First-principles data

## Cr2AlAs (P21), (100) surface, 4.7 Å film
PBEsol results
remark: doubtful
electronic density of states near the Fermi level (within about 0.2 eV): 0.623 states/eV per atom
max. atomic spin moment m_s: 0.000 μ_B

## m-O2Zr, (010) face, 7.9 Å thin film
HSE06@PBE results
calculated direct band gap: 3.575 eV
measured: bulk O2Zr (monoclinic, P21/c): smallest direct gap = 5.3 eV (electron energy loss spectroscopy)

## F2INaO2 (Cmcm), point defect Hg_Na, 1 of 4 replaced
HSE06 results
calculated max. energy gap near E_F: 2.953 eV
calculated E_LUMO − E_HOMO: 1.205 eV
max. atomic spin moment m_s: 0.486 μ_B

## CdO4Zn3 (Cm)
WC results
remark: doubtful: the gap is so narrow that the bands may be inverted
electron effective mass m*: 0.07 m0

## GeMgO6SiZn (R3)
LDA results
remark: doubtful: it includes the strain energy of another functional's geometry
heat of formation: -2.51 eV per atom

## Nb2S2SeTe (P3m1), neutral Se vacancy, 24-atom cell, from the pure elements
PBE+rVV10L results
remark: doubtful: it includes the strain energy of another functional's geometry
ΔE_f: 2.29 eV

## TlSe-type InSe2Tl
r2SCAN results
electron effective mass m*: 0.43 m0

## HgZnTe2 (P3m1), neutral Te-on-Hg antisite, 36-atom cell, from the pure elements
PET-OMAD-S (machine-learned potential) results
ΔE_f: 1.80 eV

## GeSSe (P3m1), two-dimensional structure, 2L
PBE+D3(BJ) results
mean NN distance: 2.478 angstrom
thickness between the outermost atoms: 8.754 angstrom
mean spacing of neighbouring layers: 5.847 angstrom

## double perovskite Ba2LiO6Re (Fm-3m)
PBEsol results
lattice parameter a: 8.079 angstrom
density: 7.102 g cm⁻³
mean NN distance: 2.107 angstrom
separation of the closest pair of atoms: 1.885 angstrom
measured: a = 8.121 Å (single crystal, single-crystal diffraction)

## ScAlO3 (R-3)
SevenNet-l3i5 (machine-learned potential) results
remark: without LO-TO splitting
highest-frequency Γ mode without LO–TO splitting: 669 1/cm

## CoRh (R-3m), (10-10) face, 6.1 Å thin film
PBEsol results
magnetic moment: 1.29 μB per atom

## MgO2Zn (P3m1), (11-20) face, 9.8 Å thin film
PET-OMat-S (machine-learned potential) results
specific surface energy: 1.13 J/m²

## IrAl, (110) film, about 11 Å thick, with Zr for the outermost Al
PBEsol results
calculated energy gap: 0.00 eV

## TiCo (Pm-3m)
PET-OMat-S (machine-learned potential) results
average volume per atom: 13.3 A^3/atom

## Al4As4GaSb (R3m)
PBE results
remark: without LO-TO splitting
highest-frequency Γ mode without LO–TO splitting: 367 1/cm